{"formula": "tetragonal Mo-Ru-Al compound MoRu₄Al₃", "sg": "I4/mmm, tetragonal", "xc": "DFT (r2SCAN)", "unit-cell edge length a [Å]": 4.258, "unit-cell parameter c [Å]": 12.04, "calculated density [g/cm^3]": 8.842, "mean nearest-neighbour (NN) spacing [Å]": 2.594, "shortest nearest-neighbor distance [Å]": 2.588}
{"formula": "cubic Pd-Al compound PdAl₂", "sg": "Fm-3m, cubic", "case": "aluminum-site platinum, 1 in every 32 substituted", "xc": "DFT (r2SCAN)", "unit-cell edge length a [Å]": 5.899, "average of the 4 shortest interatomic distances from the doping site [Å]": 2.750, "atomic volume change ΔΩ/Ω_0 [%]": -0.127}
{"formula": "orthorhombic Zr-Cu-Ga compound ZrCu₆Ga₆", "sg": "Immm, orthorhombic", "xc": "DFT (r2SCAN)", "unit-cell edge length a [Å]": 5.129, "lattice constant b [Å]": 8.288, "unit-cell parameter c [Å]": 8.502}
{"formula": "tetragonal Sc-Ru-Al compound Sc₃Ru₂Al", "sg": "P4/mmm, tetragonal", "xc": "DFT (r2SCAN)", "unit-cell edge length a [Å]": 3.264, "unit-cell parameter c [Å]": 9.805, "calculated density [g/cm^3]": 5.787, "mean nearest-neighbour (NN) spacing [Å]": 2.773, "shortest nearest-neighbor distance [Å]": 2.715}
{"formula": "ZrTi3V2C6", "sg": "C2/m", "case": "Pb substituting for V, 1 in 6", "xc": "DFT (r2SCAN)", "unit-cell edge length a [Å]": 10.28, "lattice constant b [Å]": 3.119, "unit-cell parameter c [Å]": 8.756, "average of the 6 shortest interatomic distances from the doping site [Å]": 2.317, "atomic volume change ΔΩ/Ω_0 [%]": 3.765}
{"formula": "orthorhombic CdSSeZn", "sg": "Pmm2, orthorhombic", "case": "zinc-site lithium (site 2 of 3), 1 in every 6 substituted", "xc": "DFT (r2SCAN)", "unit-cell edge length a [Å]": 4.064, "lattice constant b [Å]": 4.051, "unit-cell parameter c [Å]": 17.44, "average of the 4 shortest interatomic distances from the doping site [Å]": 2.435, "atomic volume change ΔΩ/Ω_0 [%]": 0.088}
{"formula": "cubic antiperovskite HNa₃Te", "expt.": "a = 4.763 Å (cubic antiperovskite, 300 K, synchrotron powder XRD)", "xc": "DFT-PBEsol", "unit-cell edge length a [Å]": 4.706, "calculated density [g/cm^3]": 3.148, "mean nearest-neighbour (NN) spacing [Å]": 2.548, "mean nearest-neighbour (NN) distance of tellurium for a coordination number of 12 [Å]": 3.328}
{"formula": "Cu4Zn2Si2TeSe7", "sg": "P1", "case": "close pair", "xc": "hybrid DFT (HSE06)", "unit-cell edge length a [Å]": 9.501, "lattice constant b [Å]": 9.510, "unit-cell parameter c [Å]": 10.23, "d_min(Te–Te) [Å]": 3.858}
{"formula": "monoclinic InGa₅AlSb₇ (indium gallium aluminum antimonide)", "sg": "Cm, monoclinic", "case": "antimony-site selenium (site 4 of 7), 1 in every 21 substituted", "xc": "DFT (r2SCAN)", "unit-cell edge length a [Å]": 7.602, "lattice constant b [Å]": 4.396, "unit-cell parameter c [Å]": 25.11, "average of the 4 shortest interatomic distances from the doping site [Å]": 2.680, "atomic volume change ΔΩ/Ω_0 [%]": 0.169}
{"formula": "monoclinic Cd₅Mg₃S₆Se₂", "sg": "Cm, monoclinic", "xc": "DFT (r2SCAN)", "unit-cell edge length a [Å]": 27.91, "lattice constant b [Å]": 4.157, "unit-cell parameter c [Å]": 7.186}
{"formula": "trirutile O₆V₂W", "case": "vanadium-site manganese, 1 in every 8 substituted", "xc": "DFT (r2SCAN)", "unit-cell edge length a [Å]": 4.618, "unit-cell parameter c [Å]": 8.891, "average of the 6 shortest interatomic distances from the doping site [Å]": 2.053, "atomic volume change ΔΩ/Ω_0 [%]": 0.136}
{"formula": "Si3C2Sn", "sg": "P3m1", "case": "O substituting for C (site 2 of 4), 1 in 12", "xc": "DFT (r2SCAN)", "unit-cell edge length a [Å]": 3.489, "unit-cell parameter c [Å]": 17.34, "average of the 4 shortest interatomic distances from the doping site [Å]": 2.254, "atomic volume change ΔΩ/Ω_0 [%]": 0.479}
{"formula": "orthorhombic CdHg₄STe₄", "sg": "Imm2, orthorhombic", "xc": "DFT (r2SCAN)", "unit-cell edge length a [Å]": 4.560, "lattice constant b [Å]": 22.80, "unit-cell parameter c [Å]": 6.412, "calculated density [g/cm^3]": 7.257, "mean nearest-neighbour (NN) spacing [Å]": 2.728, "shortest nearest-neighbor distance [Å]": 2.607}
{"formula": "orthorhombic V-Au-Cu compound VAu₆Cu", "sg": "Pmmm, orthorhombic", "xc": "DFT (r2SCAN)", "unit-cell edge length a [Å]": 4.060, "lattice constant b [Å]": 4.063, "unit-cell parameter c [Å]": 8.061}
{"formula": "rhombohedral Pd₃S₂ (palladium sulfide)", "sg": "R32, rhombohedral", "xc": "DFT (r2SCAN)", "unit-cell edge length a [Å]": 6.173, "unit-cell parameter c [Å]": 7.808, "calculated density [g/cm^3]": 7.412, "mean nearest-neighbour (NN) spacing [Å]": 2.435, "shortest nearest-neighbor distance [Å]": 2.435}
{"formula": "tetragonal VWSi₄ (vanadium tungsten silicide)", "sg": "P4/mmm, tetragonal", "case": "silicon-site germanium (next to 5 Si, 1 V and 4 W), 1 in every 16 substituted", "xc": "DFT (r2SCAN)", "unit-cell edge length a [Å]": 3.176, "unit-cell parameter c [Å]": 7.796, "average of the 10 shortest interatomic distances from the doping site [Å]": 2.635, "atomic volume change ΔΩ/Ω_0 [%]": 0.825}